Calculated properties

Task: estimate the PBEsol result for SrSnO<sub>3</sub> in No. 63 (-0.8% uniaxial strain along [100]).
Answer: volume per atom 13.1 Å³/atom
Experimentally, unstrained SrSnO3 (Pnma) has a volume of 13.13 Å³/atom (diffraction).

Task: estimate the r²SCAN result for BaSnS<sub>3</sub> in No. 167.
Answer: volume per atom 25.4 Å³/atom

Task: estimate the r²SCAN result for L12 Pt<sub>3</sub>Ag (+0.8% biaxial strain in the (001) plane).
Answer: volume per atom 15.7 Å³/atom
Measurements on unstrained Pt3Ag (Pm-3m) find a volume of 14.83 Å³/atom (diffraction).

Q: What does r2SCAN+D3(BJ) give for ordered Hf<sub>0.5</sub>Zr<sub>0.5</sub>S<sub>2</sub> in No. 10 (-1.6% biaxial strain in the (001) plane)?
A: The volume per atom is 21.8 Å³/atom.

Task: estimate the LDA result for In4AsPSb2 in I-4.
Answer: volume per atom 29.6 Å³/atom

Q: What does PET-OMAD-S (machine-learned potential) give for TaMo<sub>2</sub>N<sub>3</sub> in No. 38?
A: The volume per atom is 10.1 Å³/atom.

Q: What does MS1 give for TiSb<sub>2</sub> in No. 129?
A: The volume per atom is 22.2 Å³/atom.
In the lab, TiSb2 (I4/mcm) shows a volume of 21.42 Å³/atom (293 K, diffraction).

Task: estimate the PBEsol result for YRh<sub>2</sub>Al<sub>2</sub> in No. 69.
Answer: volume per atom 17.5 Å³/atom

Task: estimate the r²SCAN result for BaMgS<sub>2</sub> in No. 62.
Answer: volume per atom 26.4 Å³/atom

Q: What does r²SCAN give for coloradoite (HgTe)?
A: The volume per atom is 35.5 Å³/atom.
In experiments on HgTe (F-43m), the volume is 34.01 Å³/atom (diffraction).

Task: estimate the PET-OMAD-S (machine-learned potential) result for Lu<sub>3</sub>ScZn<sub>2</sub>In<sub>2</sub> in No. 107.
Answer: volume per atom 21.6 Å³/atom

Task: estimate the SevenNet-0 (machine-learned potential) result for CsTlSiCl<sub>5</sub>Br in No. 44.
Answer: volume per atom 31.3 Å³/atom

Q: What does PET-OMat-S (machine-learned potential) give for YNiB<sub>2</sub> in No. 38?
A: The volume per atom is 13.6 Å³/atom.

Q: What does PET-MAD-S 1.6 (machine-learned potential) give for Ti<sub>3</sub>NbAl<sub>2</sub>N<sub>2</sub> in No. 156?
A: The volume per atom is 13.4 Å³/atom.

Task: estimate the r²SCAN result for LuCoH<sub>6</sub> in No. 166 (+1.5% biaxial strain in the (0001) plane).
Answer: volume per atom 7.1 Å³/atom

Task: estimate the LDA result for ordered Ge<sub>0.7</sub>Si<sub>0.3</sub> in No. 160.
Answer: volume per atom 21.1 Å³/atom